{"compound": "GeSi2", "space_group": "P3m1", "system": "-1.2% uniaxial strain along [0001]", "method": "Tersoff (force field)", "volume [Å³ per atom]": 20.7}
{"compound": "YGa3N4", "space_group": "Pmm2", "method": "GGA-PBEsol", "volume [Å³ per atom]": 12.8}
{"compound": "MgCd2ZnO4", "space_group": "Imma", "method": "GGA-PBEsol", "volume [Å³ per atom]": 11.2}
{"compound": "Al6CuNi5", "space_group": "Immm", "method": "EAM (force field)", "volume [Å³ per atom]": 16.4}
{"compound": "NaZnP", "space_group": "P-6m2", "method": "SCAN", "volume [Å³ per atom]": 20.4}
{"compound": "ordered Ga0.625Al0.375As", "space_group": "Amm2", "method": "r²SCAN", "volume [Å³ per atom]": 22.8}
{"compound": "L12 TaRh3", "space_group": "Pm-3m", "method": "WC", "volume [Å³ per atom]": 14.3, "experiment": "volume 14.38 Å³/atom (diffraction)"}
{"compound": "ordered ZnSe0.375Te0.625", "space_group": "P3m1", "method": "PET-OMAD-S (machine-learned potential)", "volume [Å³ per atom]": 25.9}
{"compound": "IrIn2", "space_group": "C2/m", "system": "+4.5% biaxial strain in the (001) plane", "method": "MACE-MPA-0 (machine-learned potential)", "volume [Å³ per atom]": 21.6}
{"compound": "BN", "space_group": "P-6m2", "system": "+0.5% uniaxial strain along [0001]", "method": "GFN1-xTB (tight binding)", "volume [Å³ per atom]": 9.3, "experiment": "unstrained BN (F-43m): volume 5.91 Å³/atom (diffraction)"}
{"compound": "KLuTe2", "space_group": "R-3m", "method": "r2SCAN+rVV10", "volume [Å³ per atom]": 33.7}
{"compound": "Pd3Pt3Ag2", "space_group": "P2/m", "method": "vdW-DF2", "volume [Å³ per atom]": 17.7}